Simulation summary

Cu substituting for Cr in Cr in Im-3m (1 in 32) was studied in DFT-r2SCAN, where its electronic DOS in a window of about ±0.4 eV centered on the Fermi energy equals 0.690 states/eV per atom.

A Fe dopant on a Ta site in cubic Laves phase Cr2Ta (substitution level 1/8) was studied in DFT-r2SCAN, where its substitution energy equals 1.3 eV.

Within DFT (LDA), Br substituting for F in K3SeO4F in I4/mcm (1 in 4) (remark: doubtful: it includes the strain energy of another functional's geometry) is found to have a substitution energy of 2.4 eV.

As measured, ZnTe (F-43m) has a surface energy of 0.56 J/m² ((110) face, fracture energy, fracture experiments). The (010) surface plane of ZnTe in Pmmn (film thickness 13.2 Å) was studied in MACE-MPA-0+D3(BJ) (machine-learned potential), where its specific surface energy equals 0.2 J m⁻².

Within HISS, the (010) surface plane of GaInP2 in Cm (film thickness 8.0 Å) (remark: doubtful: it includes the strain energy of another functional's geometry) is found to have a specific surface energy of 0.8 J m⁻².

Within r2SCAN+SOC, a neutral Ir vacancy (site 1 of 3) in RuIr5 in Cmmm (36-atom cell) is found to have an electronic DOS in a window of about ±0.4 eV centered on the Fermi energy of 0.918 states/eV per atom.

A slab cut parallel to the (100) plane of PtCo2Rh (~7 Å thick, outermost Co replaced by Ni) was studied in DFT-HSE06 (remark: doubtful), where its E_vac − EF equals 4.6 eV.

When Fe3Ge (Pm-3m) is measured, the ordered moment is 2.2 μB (for Fe, by magnetisation measurements). Fe3Ge in Pm-3m was studied in DFT-PBEsol, where its electronic DOS in a window of about ±0.2 eV centered on the Fermi energy equals 0.760 states/eV per atom, its Fermi-surface average of vF equals 2.350 10⁵ m/s, its degree of spin polarisation around EF equals -63.47 % and its max. atomic spin moment ms equals 2.144 μ_B.

Within PBEsol+DMFT, Y2CoAl4Ge2 in I4/mmm is found to have a calculated E_gap of 0.0 eV.

A Ta dopant on a Mn site in L10 MnPt (substitution level 1/16) was studied in DFT-PBEsol (remark: doubtful: the run may have ended in a false, metastable or unconverged electronic or spin state), where its lattice constant a equals 2.746 angstrom and its lattice constant c equals 3.720 angstrom.

Within DFT-r2SCAN, Co6Nb6Ta in R-3m is found to have an electronic DOS in a window of about ±0.4 eV centered on the Fermi energy of 0.998 states/eV per atom, an isotropic shear modulus μ (Hill approximation) of 108.7 GPa, an E_Hill of 281.3 GPa, an elastic constant C11 of 394.9 GPa, an elastic constant C12 of 126.6 GPa and an elastic constant C13 of 155.0 GPa.

Within DFT-HSE06, the (100) surface of Ag3Sn in Imm2 (4.7 Å film) is found to have an electronic DOS in a window of about ±0.2 eV centered on the Fermi energy of 0.180 states/eV per atom.

A Sn dopant on a Pd site in In3Pd2 in P-3m1 (8.33% Sn-doped) was studied in r2SCAN+SOC, where its electronic DOS in a window of about ±0.4 eV centered on the Fermi energy equals 0.239 states/eV per atom.

A slab cut parallel to the (11-20) plane of AlAg2Ba (ca. 11 Å thick, in the ordered crystal's own setting, outermost Ag sites occupied by Au) was studied in DFT-r2SCAN, where its electronic DOS in a window of about ±0.2 eV centered on the Fermi energy equals 0.671 states/eV per atom.

Within DFT-HSE06, Na2AgCl3 in C2/m is found to have a calculated E_gap of 4.0 eV.

The (010) surface of Tl2ZrSe3 in P21/m (6.0 Å film) was studied in HSE03, where its calculated E_gap equals 2.0 eV.

TaNi2Al5 in I4/mmm was studied in PET-OMat-S (machine-learned potential), where its volume equals 14 Å^3/atom.

Within DFT-r2SCAN, Ga6AsP4Sb in P1 is found to have a volume of 22 Å^3/atom.

Within DFT-r2SCAN, BiLuO4 in I41/a is found to have a volume of 13 Å^3/atom.

The (110) surface plane of Sn4AgSb5 in I4/mmm (film thickness 12.0 Å) was studied in DFT-PBEsol, where its specific surface energy equals 0.3 J m⁻².

The (11-20) surface of LaPbSbO6 in P312 (10.9 Å film) was studied in DFT-PBEsol, where its calculated E_gap equals 1.7 eV.

Within DFT-r2SCAN, Au substituting for Ir (next to 4 In and 8 Ir) in Ir6InAl in P4/mmm (1 in 24) is found to have an electronic DOS in a window of about ±0.4 eV centered on the Fermi energy of 0.909 states/eV per atom.

A N dopant on a C site (5-fold site) in NaCsC2 in Pbcm (substitution level 1/16) was studied in DFT-r2SCAN, where its substitution energy equals -0.5 eV.

A neutral Sb-site vacancy (site 3 of 4) in Sb8Se3 in C2/m (Se-rich case, periodic cell with 44 atoms) was studied in r2SCAN+D3(BJ), where its defect formation enthalpy ΔHf equals 0.1 eV.

An Ag dopant on a Sr site (6-fold site) in Sr3SiO5 in P4/ncc (substitution level 1/12) was studied in DFT-HSE06, where its calculated widest gap in the density of states around EF equals 3.419 eV, its calculated E_LUMO − E_HOMO equals 1.269 eV, its net spin magnetic moment per cell equals 1 μ_B and its max. atomic spin moment ms equals 0.399 μ_B.

Within HSEsol, an Ag dopant on a Ru site in PtRu3 in P63/mmc (substitution level 1/18) is found to have an electronic DOS in a window of about ±0.4 eV centered on the Fermi energy of 0.762 states/eV per atom.

Within DFT-PBEsol, MnV2Ti2 in I4/mmm (remark: without LO-TO splitting) is found to have a highest phonon wavenumber at q = 0 (without LO–TO splitting) of 303 cm⁻¹.

NiPdPt2Fe2 in Cm was studied in DFT-PBEsol, where its formation energy equals -0.1 eV per atom.

Within DFT-PBEsol, the neutral Ca self-interstitial in Ga4CaSrO8 in Imm2 (28-atom host supercell, chemical potentials taken from the elemental phases) is found to have a defect formation enthalpy ΔHf of -1.0 eV.

The (001) surface plane of Sn3IrCa3 in C2/m (film thickness 14.3 Å) was studied in DFT-PBEsol, where its specific surface energy equals 0.8 J m⁻².

Within AM05, a neutral Zn-site vacancy (site 5 of 5) in Zn5Hg2Se2Te5 in P1 (cell size N_atoms = 28) is found to have a calculated widest gap in the density of states around EF of 0.597 eV and a calculated E_LUMO − E_HOMO of 0.000 eV.

Within DFT-PBEsol, Ti substituting for Sc in Sc4Ir7Ge6 in Im-3m (1 in 8) is found to have an electronic DOS in a window of about ±0.4 eV centered on the Fermi energy of 0.428 states/eV per atom.